First-principles data

Within PBEsol, L10 AgPd (P4/mmm) (1 + 1 superlattice) is found to have a resistivity times mean free path, ρλ (along c) of 11.59 10⁻¹⁶ Ω m².
CsCl-type YAg was studied in BLYP, where its volume equals 25.3 Å³ per atom. In the lab, it shows a volume of 23.70 Å³/atom (diffraction).
Within TPSS, ordered Ga<sub>0.625</sub>Al<sub>0.375</sub>Sb<sub>0.5</sub>As<sub>0.5</sub> (Amm2, No. 38) (remark: doubtful: it includes the strain energy of another functional's geometry) is found to have an energy of mixing from Ga5Al3Sb8 and Ga5Al3As8 in the Amm2 structure of 33.70 meV/atom.
Within r2SCAN-L, HfSi<sub>2</sub>GeO<sub>8</sub> (Cmm2, No. 35) is found to have a volume of 9.4 Å³ per atom.
CaAuGaAl<sub>2</sub> (I4mm, No. 107) was studied in WC, where its volume equals 19.7 Å³ per atom.
La<sub>2</sub>Si<sub>2</sub>Te (R-3m, No. 166) was studied in r2SCAN, where its volume equals 26.6 Å³ per atom.
Al<sub>2</sub>O<sub>3</sub> (P6<sub>3</sub>/mmc, No. 194) (at 12 GPa) was studied in rSCAN, where its volume equals 8.6 Å³ per atom. Experimentally, Al2O3 (R-3c) at ambient pressure has a volume of 8.49 Å³/atom (298 K, diffraction).
Within PBEsol, Sr<sub>2</sub>ZnGa<sub>3</sub> (Cm, No. 8) is found to have a mean distance from the Ga site to its first shell of neighbours of 2.912 Å.
AlB4N5 (Imm2) was studied in PBEsol, where its shear modulus (Hill average) equals 266.9 GPa, its Young's modulus (Hill average) equals 630.7 GPa, its Poisson's ratio (Hill average) equals 0.182, its Vickers hardness (empirical estimate) equals 40.30 GPa and its longitudinal speed of sound in a polycrystal equals 14.04 km/s.
Within GFN1-xTB (tight binding), InGa<sub>5</sub>As<sub>6</sub> (P3m1, No. 156) is found to have a lowest optical phonon at the zone centre (negative if imaginary) of 23.46 cm⁻¹.
Hf<sub>2</sub>TiTe<sub>6</sub> (P-3m1, No. 164) (-1% biaxial strain in the (0001) plane) was studied in r2SCAN-L, where its density of states within about 0.2 eV of the Fermi level equals 0.319 states/eV per atom.
Sb4GaP4As (Imm2) was studied in r2SCAN, where its formation energy equals 0.25 eV per atom.